{"formula": "As1 Ga1", "sg": "Pa3̄", "case": "constrained to the InAs lattice", "xc": "DFT (r2SCAN)", "calculated VBM–CBM gap [eV]": 0.00, "experiment": "unstrained As1 Ga1 (F-43m): band gap 1.42 eV (300 K, bulk)"}
{"formula": "Al1 As1 Ga1 P1", "sg": "P3m1", "case": "(0001) biaxial strain, ε = +0.5%", "xc": "HSE06@PBE", "calculated VBM–CBM gap [eV]": 1.87}
{"formula": "Al1 Ni1", "sg": "P2₁3", "case": "constrained to the NiSi lattice", "xc": "DFT (LDA)", "calculated VBM–CBM gap [eV]": 0.00, "experiment": "unstrained Al1 Ni1 (CsCl structure, Pm-3m): band gap 0 eV (metallic, no gap)"}
{"formula": "Pt1 S4 Zr1", "sg": "P2/m", "xc": "LAK", "calculated VBM–CBM gap [eV]": 0.99}
{"formula": "ZnSiN2", "sg": "R3m", "case": "-1.2% biaxial strain in the (0001) plane", "xc": "PBE0@PBE", "calculated VBM–CBM gap [eV]": 3.00}
{"formula": "Ge1 O8 Si3", "sg": "Immm", "xc": "PBE0@PBE", "calculated VBM–CBM gap [eV]": 6.66}
{"formula": "Cr1 Fe3 Si4", "sg": "R3", "xc": "DFT (PBEsol)", "calculated VBM–CBM gap [eV]": 0.00}
{"formula": "Al1 Mn3", "sg": "Fm3̄m", "xc": "DFT (PBE)", "remark": "not the ground state", "calculated VBM–CBM gap [eV]": 0.00}
{"formula": "Cu1 Ge2 O5 Ti1", "sg": "P3m1", "case": "constrained to the CuGe₂SnO₅ lattice", "xc": "r2SCAN+rVV10", "calculated VBM–CBM gap [eV]": 0.00}
{"formula": "Bi1 Cu1 Ni3 Sn2", "sg": "Cm", "case": "uniaxial [001] strain of -1%", "xc": "DFT (PBE)", "calculated VBM–CBM gap [eV]": 0.00}
{"formula": "CuAu-type NiPt", "xc": "DFT (r2SCAN)", "calculated VBM–CBM gap [eV]": 0.00, "experiment": "Pt0.5Ni0.5 (alloy, disordered fcc, Fm-3m): band gap 0 eV (a metal, no gap)"}
{"formula": "Se1 Te1 Zr1", "case": "atomically thin sheet, constrained to the MoSeTe lattice", "xc": "hybrid DFT (HSE06)", "calculated VBM–CBM gap [eV]": 0.00}
{"formula": "Cu2 Ga1 In1 Se4", "sg": "I4̄2m", "xc": "AM05", "calculated VBM–CBM gap [eV]": 0.00}
{"formula": "B2 Os1 Re2", "sg": "P4/mbm", "xc": "DFT (LDA)", "calculated VBM–CBM gap [eV]": 0.00}
{"formula": "S8 Ti5", "sg": "C2/m", "case": "(001) biaxial strain, ε = +2.4%", "xc": "TPSS", "calculated VBM–CBM gap [eV]": 0.00}
{"formula": "Ag1 Au1 Br1 I1", "sg": "P3m1", "xc": "r2SCAN+rVV10", "calculated VBM–CBM gap [eV]": 0.51}
{"formula": "Ge2 S1 Te1", "sg": "Cm", "case": "(100) biaxial strain, ε = -2.25%", "xc": "revPBE", "calculated VBM–CBM gap [eV]": 0.27}
{"formula": "rock-salt TiN", "sg": "Fm-3m", "case": "at 6 GPa", "xc": "DFT (LDA)", "calculated VBM–CBM gap [eV]": 0.00, "experiment": "TiN (rock-salt (B1), Fm-3m) at ambient pressure: band gap 0 eV (a metal, no gap)"}
{"formula": "C4 Ge1 Si3", "sg": "P3m1", "case": "(0001) biaxial strain, ε = -0.75%", "xc": "HSE06@PBE", "calculated VBM–CBM gap [eV]": 2.88}
{"formula": "PbSe", "case": "sheet, +2% biaxial strain in its plane", "xc": "LAK", "calculated VBM–CBM gap [eV]": 1.92}
{"formula": "Li2 S7 Sr1 Ta2", "sg": "I4/mmm", "xc": "hybrid DFT (HSE06)", "calculated VBM–CBM gap [eV]": 0.00}
{"formula": "CuC₅N₃H₄S", "sg": "P2₁", "case": "at 2 GPa", "xc": "hybrid DFT (HSE06)", "calculated VBM–CBM gap [eV]": 2.44}
{"formula": "1T-HfSe₂", "xc": "hybrid DFT (HSE06)", "calculated VBM–CBM gap [eV]": 0.91, "experiment": "band gap 1.1 eV"}
{"formula": "Ge1 Si3 Ti3 Zr1", "sg": "Pm", "case": "(001) biaxial strain, ε∥ = +2.4%, ε⊥ = 0", "xc": "DFT (PBEsol)", "calculated VBM–CBM gap [eV]": 0.00}
{"formula": "Bi1 Ge2 Sb1 Te5", "sg": "Cm", "case": "(001) biaxial strain, ε = -2.25%", "xc": "r2SCAN+rVV10", "calculated VBM–CBM gap [eV]": 0.29}
{"formula": "Al1 Ga1 O3", "sg": "R3m", "case": "(0001) biaxial strain, ε = +1%", "xc": "PBE+D4", "calculated VBM–CBM gap [eV]": 2.45, "experiment": "Al1 Ga1 O3 (alloy, R-3c): band gap 6.45 eV (film, XPS energy-loss onset)"}
{"formula": "WTiV2O8", "sg": "P2/m", "case": "at 4 GPa", "xc": "DFT (PBEsol)", "calculated VBM–CBM gap [eV]": 0.00}
{"formula": "B4 Li1 Na7 O10", "sg": "P1", "case": "(001) biaxial strain, ε∥ = +2%, ε⊥ = 0", "xc": "HSE06@PBE", "calculated VBM–CBM gap [eV]": 5.21}
{"formula": "IrTe2", "sg": "P-3m1", "xc": "PBE+D3(BJ)", "calculated VBM–CBM gap [eV]": 0.00, "experiment": "IrTe2 (C2/m): band gap 0 eV (a metal, no gap)"}
{"formula": "InGaAl2Sb4", "sg": "P-4m2", "xc": "WC", "calculated VBM–CBM gap [eV]": 0.21}
{"formula": "Sr3Ca3Au2ZnHg", "sg": "Amm2", "case": "+2.4% biaxial strain in the (001) plane, other dimensions held", "xc": "DFT (LDA)", "calculated VBM–CBM gap [eV]": 0.00}
{"formula": "Pb3SnO4", "sg": "P4mm", "xc": "rev-vdW-DF2", "calculated VBM–CBM gap [eV]": 1.05}